At the r2SCAN+D3(BJ) level, Hf$_2$GeS$_4$Se$_2$ in No. 8 (remark: doubtful: two programs disagree under rVV10) shows a longest S bond length in the first coordination shell of 2.556 angstrom.
At the mBEEF level, calcium lanthanum niobium oxide (Ca$_2$LaNbO$_6$) in No. 146 (at 4 GPa) shows a volume per atom of 14.1 Å³ per atom.
At the DFT-HSE06 level, CuAgZn2 in Fm-3m (remark: without LO-TO splitting) shows a highest phonon wavenumber at q = 0 (without LO–TO splitting) of 169 cm⁻¹.
At the DFT-r2SCAN level, yttrium indium gallium nitride (Y$_2$In$_3$Ga$_3$N$_8$) in No. 156 shows a harmonic average of the effective mass of holes over crystal directions of 0.468 m_e.
According to r2SCAN+rVV10, Ir5Rh3 in P4/mmm has a computed band gap E$_g$ of 0.00 eV.
At the PBEsol+SOC level, cadmium gadolinium platinum germanide (CdGdPtGe$_2$) in No. 22 shows a DOS near E$_F$ (about ±0.4 eV) of 0.689 states/eV per atom, a highest spin moment of any atom of 6.708 μ_B and a max. abs. orbital moment on a single atom of 0.140 μ_B.
At the GLLB-SC level, scandium aluminum nitride (ScAl$_3$N$_4$) in No. 38 (+1% biaxial strain in the (010) plane) shows a computed band gap E$_g$ of 5.41 eV.
At the DFT-PBEsol level, cesium potassium thallium chloride (CsK$_2$TlCl$_4$) in No. 10 (remark: without LO-TO splitting) shows a highest phonon wavenumber at q = 0 (without LO–TO splitting) of 154 cm⁻¹.
At the SCAN+rVV10 level, Sn$_3$Se$_2$I$_2$ in No. 12 shows an effective mass of electrons of 0.30 m_e.
At the r2SCAN+rVV10 level, Al$_4$N$_2$PAs in No. 25 shows a DOS near E$_F$ (about ±0.4 eV) of 0.097 states/eV per atom.
At the DFT-r2SCAN level, potassium sodium antimonide (KNa$_2$Sb) in No. 225 shows a cell parameter a of 7.707 angstrom, a ρ of 3.001 g/cm³ and an avg. NN distance r$_{NN}$ of 3.337 angstrom. Measurements on it find a = 7.724 Å (X-ray diffraction).
At the GFN1-xTB (tight binding) level, Al$_4$BP$_5$ in No. 160 shows a volume per atom of 19.6 Å³ per atom.